Computed values

Task: estimate the PET-OMAD-S (machine-learned potential) result for Pd₃Zr (No. 139).
Answer: volume per atom 15.7 Å3/atom
Measurements on Pd3Zr (P63/mmc) find a volume of 15.74 Å³/atom (diffraction).